DFT results

Task: estimate the DFT (r2SCAN) result for Nd2ReO5 (I4/m).
Answer: E_form -3.02 eV/atom

Q: What does the study of adsorption in HSE06 (starting from r2SCAN+rVV10's structures) give for the (110) face of Ba4ZrAs4 (P42/nmc, No. 137)?
A: The adsorption energy E_ads of O at the HSE06 level is 0.22 eV, the adsorption energy E_ads of S at the HSE06 level is -0.75 eV and the E_ads(O) − E_ads(S) (HSE06) is 0.97 eV.

Q: What does DFT (r2SCAN) give for the (01-14) face of PdAu2 (P-3m1, No. 164)?
A: The surface energy is 1.19 J m-2.

Task: estimate the r2SCAN+rVV10 result for BaLaSbS2 (P4/nmm).
Answer: theoretical density 5.40 g/cm^3, energy above the convex hull of competing phases 82 meV/atom, crystal binding energy relative to isolated atoms 5.09 eV/atom and DOS at the Fermi level 0.04 per eV per atom

Task: estimate the DFT (r2SCAN) result for KSc2Hf3B8O2 (P-6m2, No. 187).
Answer: E_form -1.48 eV/atom

Task: estimate the HSE06+MBD-FI (on r2SCAN+D4's structures) result for BiCu2SbS4 (Pmn21) (scheme: MBD-FI, parts: layers).
Answer: exfoliation energy at the HSE06+MBD-FI level 54.8 meV/Å^2

Task: estimate the r2SCAN+rVV10 result for CsGaAl2Sb2Se2 (I-4m2, No. 119).
Answer: magnetization M 0.00 μ_B/atom

Task: estimate the hybrid DFT (HSE06) result for Rb2HfO3 (Cmcm).
Answer: calculated band gap 5.05 eV

Q: What does hybrid DFT (HSE06) give for BiCuOS (P4/nmm, No. 129)?
A: The calculated minimum direct energy gap is 1.55 eV and the calculated fundamental gap including spin–orbit effects is 0.97 eV.
Experiment gives BiCuOS (P4/nmm) a band gap of 1.07 eV (approximate) and a band gap of 1.1 eV (tetragonal ZrCuSiAs type, powder, 300 K, UV-Vis diffuse reflectance).

Task: estimate the DFT (r2SCAN) result for CsHf2Sb2N (P4/mmm, No. 123).
Answer: calculated band gap 0.00 eV

Task: estimate the DFT (r2SCAN) result for HoAgO2 (P63/mmc).
Answer: E_form -2.52 eV/atom

Task: estimate the DFT (r2SCAN) result for TaOsIr (Pnma, No. 62).
Answer: shear modulus μ 115 GPa and Young's modulus of elasticity 302 GPa

Q: What does the study of adsorption in BEEF-vdW (on RPBE's structures) give for the (11-1) surface of ScHf5S8 (C2/m) (slab: large)?
A: The σ_BEEF-vdW(ΔE_ads(H)) is 0.11 eV.

Task: estimate the hybrid DFT (HSE06) result for Nd2ThO4Te (P4/mmm, No. 123) (remark: 4f levels left out).
Answer: calculated minimum direct energy gap 2.92 eV and calculated fundamental gap including spin–orbit effects 2.22 eV

Q: What does DFT-PBEsol give for SrY9Ga2S8 (P2/m, No. 10)?
A: The magnetization M is 0.00 μ_B/atom.

Task: estimate the DFT (r2SCAN) result for CdGeAs2 (Pmc21, No. 26).
Answer: bulk elastic modulus 59 GPa
When CdGeAs2 (I-42d) is measured, the bulk modulus is 69.7 GPa.

Q: What does hybrid DFT (HSE06) give for Mg2CdZnO4 (I-42m, No. 121)?
A: The E_form is -1.97 eV/atom.

Q: What does r2SCAN+rVV10 give for the (001) face of Ba2Ac2GeS3 (Pmma, No. 51)?
A: The electron work function is 1.85 eV.

Q: What does DFT (r2SCAN) give for the (201) face of Sc2Pt5Al (Pbam, No. 55)?
A: The surface energy is 1.42 J m-2.

Task: estimate the DFT (r2SCAN) result for MgCdGe2P4 (I-4).
Answer: r2SCAN-calculated ε_inf 9.46

Task: estimate the DFT (r2SCAN) result for CsHf12B16Bi7 (P3m1, No. 156).
Answer: volume per atom 17.7 Å3/atom

Task: estimate the hybrid DFT (HSE06) result for CdZn3Sn4N8 (P-4, No. 81).
Answer: calculated fundamental gap including spin–orbit effects 1.01 eV

Task: estimate the r2SCAN+rVV10 result for the (0001) face of KNi3Si6 (P-3m1, No. 164) (no spin).
Answer: electron work function 2.01 eV

Task: estimate the hybrid DFT (HSE06) result for InGa5Se4S2 (Cm).
Answer: calculated band gap 2.13 eV